| Crystal | Space group | System | Functional | Remark | Result | observed |
|---|---|---|---|---|---|---|
| ordered Mg$_{3}$P$_{1.5}$As$_{0.5}$ | R$\bar{3}$m, #166 | - | PBE+D3(BJ) | doubtful: it includes the strain energy of another functional's geometry | energy of formation -0.34 eV per atom | - |
| trigonal FeVAs2 | P-3m1 | - | LDA | - | net moment 0.29 μB per atom | - |
| BiSbTe$_{3}$ | - | nanosheet | GGA-PBEsol | - | theoretical smallest direct gap 1.006 eV | - |
| 4H-ZnS | P63mc | - | GGA-PBE | - | hole mass (harmonic mean over directions) 0.399 m_e | ZnS (phase not stated): hole mass = 0.58 m_e (300 K, zincblende and wurtzite not distinguished) |
| AlBN$_{2}$ | P$\bar{6}$m2, #187 | - | HSE06 | - | theoretical band gap 3.78 eV | - |
| AlGa$_{2}$YN$_{4}$ | Pm, #6 | - | HSE06@PBE | - | theoretical band gap 2.53 eV | - |
| Hf$_{3}$CN$_{2}$ | Cmmm, #65 | - | r²SCAN+rVV10 | doubtful: it includes the strain energy of another functional's geometry | energy relative to the I4/mmm order -0.387 meV/atom | - |
| CdK$_{4}$P$_{2}$ | R$\bar{3}$m, #166 | -0.8% axial strain in the [11$\bar{2}$0] direction | MS2 | - | mean electron mass 0.29 electron masses | - |
| FeS2 | Pnnm | on the lattice of FeSe2 | HSE06 | - | theoretical smallest direct gap 2.727 eV | - |
| ordered Sn$_{0.25}$Si$_{0.75}$C | P3m1, #156 | - | GGA-PBE | - | lattice constant a 3.217 Å; lattice constant c 10.61 Å; density 4.383 g/cm³; mean distance to the nearest neighbour 1.918 Å; shortest distance from Si to its first shell of neighbours 1.859 Å; longest distance from Si to its first shell of neighbours 1.957 Å | - |
| Cu4Mn4PAs3 | Amm2 | +1% biaxial strain in the (001) plane | MACE-MPA-0 (machine-learned potential) | not the ground state | energy relative to the unstrained cell 0.636 meV/atom; mean in-plane stress, positive in tension 0.711 GPa | - |
| Sr$_{6}$Li$_{2}$SbAsO$_{12}$ | R$\bar{3}$, #148 | (11$\bar{2}$0) biaxial strain, ε = +1.6% | HSE06@PBE | - | theoretical smallest direct gap 5.023 eV | - |
| TaLiS$_{3}$ | R3c, #161 | - | GGA-PBE | - | theoretical smallest direct gap 0.928 eV | - |
| ordered NiGe$_{0.5}$Si$_{0.5}$ | Pmc2$_{1}$, #26 | (001) biaxial strain, ε = -3% | LDA | - | longest distance from Ni to its first shell of neighbours 2.768 Å; strain normal to the (001) plane 3.823 % | - |
| WSTe | P-6m2 | +1% uniaxial strain along [1-100] | PET-OMat-S+D3(BJ) (machine-learned potential) | - | energy relative to the unstrained cell 1.161 meV/atom; uniaxial stress, positive in tension 1.724 GPa | - |
| ordered PbZr$_{0.5}$Ti$_{0.5}$O$_{3}$ | P4mm, #99 | (100) biaxial strain, ε = -3% | GLLB-SC | doubtful | mean electron mass 0.45 electron masses | - |
| Ge$_{2}$Sc$_{2}$Te$_{5}$ | P$\bar{3}$m1, #164 | - | rev-vdW-DF2 | - | volume 28.5 Å³ per atom | - |
| ordered Hg$_{0.25}$Zn$_{0.75}$S | Pm, #6 | at 3 GPa | PET-MAD-S 1.6+D3(BJ) (machine-learned potential) | - | volume 20.0 Å³ per atom | - |
| ordered Zn$_{2}$Sn$_{0.5}$Si$_{0.5}$O$_{4}$ | F$\bar{4}$3m, #216 | [110]–[001] shear strain: +3.6% | HSEsol | - | theoretical smallest direct gap 3.186 eV | - |
| GaAlC | F-43m | - | GGA-PBEsol | - | density 4.447 g/cm³; mean distance to the nearest neighbour 2.362 Å; lattice constant a 5.456 Å; mean distance from the Ga site to its 4 nearest neighbours 2.362 Å | - |
| SnInTe$_{2}$ | P4/mmm, #123 | (001) biaxial strain, ε = -0.5% | MACE-MPA-0 (machine-learned potential) | without LO-TO splitting | top optical phonon 80 cm⁻¹ | - |
| ordered Mg$_{0.25}$Zn$_{0.75}$O | Amm2, #38 | - | GW (G0W0@PBE) | - | theoretical band gap 2.80 eV | Mg0.25Zn0.75O (alloy, P63mc): band gap = 3.83 eV (film, optical absorption) |
| MoHfCN | P$\bar{6}$, #174 | at 8 GPa | r²SCAN | - | lattice constant a 5.243 Å; lattice constant c 5.820 Å; density 10.80 g/cm³; mean distance to the nearest neighbour 2.082 Å; shortest distance from N to its first shell of neighbours 2.099 Å; longest distance from N to its first shell of neighbours 2.189 Å | - |
| B$_{2}$PN | - | nanosheet, -1.5% in-plane biaxial strain | AM05 | - | ionization potential 4.70 eV | - |
| ordered Ga$_{0.75}$Al$_{0.25}$N | Cm, #8 | +1.5% axial strain in the [001] direction | GGA-PBEsol | - | hole mass (harmonic mean over directions) 0.481 m_e; energy relative to the unstrained cell 2.235 meV/atom; uniaxial stress, positive in tension 4.410 GPa | - |
| ordered LiCl$_{0.75}$Br$_{0.25}$ | Cmmm, #65 | -1% axial strain in the [100] direction | revPBE | - | energy relative to the unstrained cell 0.286 meV/atom; uniaxial stress, positive in tension -0.430 GPa | - |
| Nb2WVO8 | C2/m | +0.8% biaxial strain in the (100) plane | GGA-PBE | not the ground state | lattice constant a 9.621 Å; lattice constant b 5.903 Å; lattice constant c 4.880 Å; density 6.575 g/cm³; mean distance to the nearest neighbour 1.994 Å; shortest distance from O to its first shell of neighbours 1.967 Å | - |
| ScGe2InTe5 | P3m1 | +0.5% biaxial strain in the (0001) plane | GGA-PBE | doubtful: it includes the strain energy of another functional's geometry | energy relative to the unstrained cell 1.183 meV/atom | - |
| ordered Hf$_{0.25}$Ti$_{0.75}$Si$_{0.5}$Ge$_{0.5}$ | Pm, #6 | - | GGA-PBE | doubtful: it includes the strain energy of another functional's geometry | energy of formation -0.68 eV per atom | - |
| CdPbTe$_{2}$ | P$\bar{6}$m2, #187 | at 3 GPa | revTPSS | - | theoretical band gap 0.00 eV | - |
| AlIn$_{4}$BN$_{6}$ | P3m1, #156 | - | HSE06@PBE | - | theoretical band gap 1.07 eV | - |
| α-Bi$_{2}$SeO$_{5}$ | - | - | r²SCAN+D3(BJ) | - | volume 15.8 Å³ per atom | volume = 15.91 Å³/atom (293 K, diffraction) |